Simulation summary

At the r²SCAN level, CoLaBN (P4/nmm) shows a bulk modulus B of 172 GPa.

According to r²SCAN, ZrHf₂As₂ (P4/mbm) has a bulk modulus B of 140 GPa.

At the r²SCAN level, AlCu (Cm) shows a bulk modulus B of 128 GPa.

At the r²SCAN level, CuPt₄Ni (P4/mmm) shows a bulk modulus B of 241 GPa.

According to r²SCAN, TiLa₈ (I4/mmm) has a bulk modulus B of 26 GPa.

According to r²SCAN+rVV10, BSF (Amm2) has a bulk modulus B of 24 GPa.

At the r²SCAN level, Ga₆PdY (P4/mmm) shows a bulk modulus B of 89 GPa.

At the r²SCAN level, Cu₄MgLa₂Si₃ (P-4m2) shows a bulk modulus B of 97 GPa.

At the r²SCAN level, Ga₂ZnLa₄ (R-3m) shows a bulk modulus B of 43 GPa.

According to r²SCAN, PtMoV₂ (P4/mmm) has a bulk modulus B of 214 GPa.

At the r²SCAN+rVV10 level, CsRb2TlBr4 (P2/m) shows a bulk modulus B of 17 GPa.

At the r²SCAN level, Cu₂₃Lu₆ (Fm-3m) shows a bulk modulus B of 118 GPa.

According to r²SCAN, HfTaFe4 (F-43m) has a bulk modulus B of 178 GPa.

At the r²SCAN level, Sn₂CuMn₂ (Pmma) shows a bulk modulus B of 76 GPa.

According to r²SCAN, NbPrNaKO₅ (P4/nmm) has a bulk modulus B of 82 GPa.

According to r²SCAN, yttrium vanadate (YVO₄) (P4/nbm) has a bulk modulus B of 153 GPa. In the lab, YVO4 (I41/amd) shows a bulk modulus of 130 GPa (powder, high-pressure X-ray diffraction in nitrogen).

At the r²SCAN level, GaY₂Ge₂ (P4/mbm) shows a bulk modulus B of 74 GPa.

According to r²SCAN+rVV10, Zn₃La₄Sb₈ (I-42m) has a bulk modulus B of 61 GPa.

At the r²SCAN level, 4H-barium rhodate (P6₃/mmc) shows a bulk modulus B of 123 GPa.

According to r²SCAN, Hf2MnPd9 (P4/mmm) has a bulk modulus B of 179 GPa.

At the r²SCAN+rVV10 level, VSbSe₄ (C2/m) shows a bulk modulus B of 35 GPa.

According to r²SCAN, Ni₂₀Mn₃P₆ (Fm-3m) has a bulk modulus B of 199 GPa.

At the r²SCAN level, Al₁₈Mo₂Mg₃ (Fd-3m) shows a bulk modulus B of 98 GPa.

According to r²SCAN+rVV10, C₁₃H₁₈Cl₂FeN₄O (P1) has a bulk modulus B of 15 GPa.

According to r²SCAN+U, 12R-FeLiRb₂F₆ has a bulk modulus B of 46 GPa.

According to r²SCAN, SnScF₇ (P2₁) has a bulk modulus B of 39 GPa.

At the r²SCAN+rVV10 level, C5H6OS2 (P21/c) shows a bulk modulus B of 12 GPa.

According to r²SCAN, Al₁₃V (C2/m) has a bulk modulus B of 95 GPa.

At the r²SCAN level, V₉Ta₄ (R-3m) shows a bulk modulus B of 196 GPa.

At the r²SCAN level, Zn₂Zr₂Sc (Cmcm) shows a bulk modulus B of 95 GPa.

According to r²SCAN, AlCu₂S₃ (Cc) has a bulk modulus B of 86 GPa.

At the r²SCAN level, Al₃Ni₃ZrSc₂ (Amm2) shows a bulk modulus B of 127 GPa.